compound	space group	theory	result	measured
RbCaCdBr5	C2/c	r²SCAN+rVV10	electron effective mass for density of states calculations 0.43 mₑ; effective density of states in the conduction band at 300 K 7e+18 cm⁻³; energy separation to the next conduction band 0.71 eV; hole eff. mass 3.2 mₑ; density-of-states mass md* for holes 3.2 mₑ; hole effective density of states (Nv) at 300 K 1.4e+20 cm⁻³	-
Cu2CoF6	Cc	r²SCAN+U	electron effective mass for density of states calculations 5.4 mₑ; effective density of states in the conduction band at 300 K 3.1e+20 cm⁻³; energy distance to the next-lowest conduction band with the same spin orientation 0.08 eV; density-of-states mass md* for holes 26 mₑ; hole effective density of states (Nv) at 300 K 3.3e+21 cm⁻³; splitting between the top valence band and the next same-spin band 0.05 eV	-
K2NaNpSe4	P2/m	r²SCAN+rVV10	electron effective mass for density of states calculations 4.6 mₑ; effective density of states in the conduction band at 300 K 2.5e+20 cm⁻³; energy distance to the next-lowest conduction band with the same spin orientation 0.06 eV; hole eff. mass 5.3 mₑ; density-of-states mass md* for holes 6.2 mₑ; hole effective density of states (Nv) at 300 K 3.9e+20 cm⁻³	-
CaIn2As2	R-3m	r²SCAN+rVV10	electron effective mass for density of states calculations 0.062 mₑ; effective density of states in the conduction band at 300 K 3.9e+17 cm⁻³; energy separation to the next conduction band 1.11 eV; hole eff. mass 0.13 mₑ; density-of-states mass md* for holes 0.29 mₑ; hole effective density of states (Nv) at 300 K 4e+18 cm⁻³	-
CaAg3Cl6	P-1	r²SCAN+rVV10	electron effective mass for density of states calculations 8.4 mₑ; effective density of states in the conduction band at 300 K 6.1e+20 cm⁻³; energy distance to the next-lowest conduction band with the same spin orientation 3.39 eV; hole eff. mass 7.0 mₑ; density-of-states mass md* for holes 7.0 mₑ; hole effective density of states (Nv) at 300 K 4.6e+20 cm⁻³	-
hexagonal CaAgSb	P63mc	r²SCAN+rVV10	electron effective mass for density of states calculations 1.2 mₑ; effective density of states in the conduction band at 300 K 3.1e+19 cm⁻³; energy separation to the next conduction band 0.86 eV; hole eff. mass 0.30 mₑ; density-of-states mass md* for holes 0.51 mₑ; hole effective density of states (Nv) at 300 K 9.2e+18 cm⁻³	CaAgSb (Pnma): hole mass = 0.5 m_e (polycrystal, 323 K, Seebeck and Hall data)
SrIn2(P2O7)2	C2/c	DFT (r2SCAN)	electron effective mass for density of states calculations 0.53 mₑ; effective density of states in the conduction band at 300 K 9.7e+18 cm⁻³; energy separation to the next conduction band 1.10 eV; hole eff. mass 6.9 mₑ; density-of-states mass md* for holes 8.5 mₑ; hole effective density of states (Nv) at 300 K 6.2e+20 cm⁻³	-
orthorhombic C13H16N4O2	P21212	r²SCAN+rVV10	electron effective mass for density of states calculations 7.0 mₑ; effective density of states in the conduction band at 300 K 4.7e+20 cm⁻³; energy separation to the next conduction band 0.00 eV; hole eff. mass 27 mₑ; density-of-states mass md* for holes 20 mₑ; hole effective density of states (Nv) at 300 K 2.2e+21 cm⁻³	-
monoclinic NaCaF4	C2/m	DFT (r2SCAN)	electron effective mass for density of states calculations 4.9 mₑ; effective density of states in the conduction band at 300 K 2.7e+20 cm⁻³; hole eff. mass 1.3 mₑ; density-of-states mass md* for holes 2.3 mₑ; hole effective density of states (Nv) at 300 K 8.6e+19 cm⁻³; splitting between the top valence band and the next same-spin band 0.30 eV	-
trigonal CsMnPuI6	P312	r²SCAN+U+rVV10	electron effective mass for density of states calculations 21 mₑ; effective density of states in the conduction band at 300 K 2.4e+21 cm⁻³; energy distance to the next-lowest conduction band with the same spin orientation 0.00 eV; density-of-states mass md* for holes 18 mₑ; hole effective density of states (Nv) at 300 K 2e+21 cm⁻³; splitting between the top valence band and the next same-spin band 0.14 eV	-
triclinic C10H10BCl3CuF4N2S2	P-1	r²SCAN+rVV10	electron effective mass for density of states calculations 12 mₑ; effective density of states in the conduction band at 300 K 1.1e+21 cm⁻³; energy distance to the next-lowest conduction band with the same spin orientation 1.15 eV; density-of-states mass md* for holes 18 mₑ; hole effective density of states (Nv) at 300 K 1.9e+21 cm⁻³; splitting between the top valence band and the next same-spin band 0.19 eV	-
triclinic KLiS2O7	P-1	DFT (r2SCAN)	electron effective mass for density of states calculations 0.63 mₑ; effective density of states in the conduction band at 300 K 1.3e+19 cm⁻³; energy separation to the next conduction band 0.97 eV; hole eff. mass 9.2 mₑ; density-of-states mass md* for holes 11 mₑ; hole effective density of states (Nv) at 300 K 9.7e+20 cm⁻³	-
monoclinic Gd11Y5O24	C2	DFT (r2SCAN)	electron effective mass for density of states calculations 0.53 mₑ; effective density of states in the conduction band at 300 K 9.7e+18 cm⁻³; energy distance to the next-lowest conduction band with the same spin orientation 0.48 eV; spin splitting between the conduction band edges 0.02 eV; hole eff. mass 8.1 mₑ; density-of-states mass md* for holes 9.1 mₑ	-
triclinic C14H14CuN4O6	P-1	r²SCAN+rVV10	electron effective mass for density of states calculations 7.5 mₑ; effective density of states in the conduction band at 300 K 5.2e+20 cm⁻³; energy distance to the next-lowest conduction band with the same spin orientation 0.05 eV; spin splitting between the conduction band edges 0.08 eV; hole eff. mass 5.4 mₑ; density-of-states mass md* for holes 6.6 mₑ	-
Cs4RbKSb2	P-6m2	r²SCAN+rVV10	electron effective mass for density of states calculations 0.21 mₑ; effective density of states in the conduction band at 300 K 2.4e+18 cm⁻³; energy separation to the next conduction band 1.49 eV; hole eff. mass 2.2 mₑ; density-of-states mass md* for holes 3.9 mₑ; hole effective density of states (Nv) at 300 K 2e+20 cm⁻³	-
hexagonal LaGdH2Cl4	P-6m2	r²SCAN+rVV10	electron effective mass for density of states calculations 36 mₑ; effective density of states in the conduction band at 300 K 5.3e+21 cm⁻³; energy distance to the next-lowest conduction band with the same spin orientation 0.00 eV; hole eff. mass 6.4 mₑ; density-of-states mass md* for holes 8.4 mₑ; hole effective density of states (Nv) at 300 K 6.1e+20 cm⁻³	-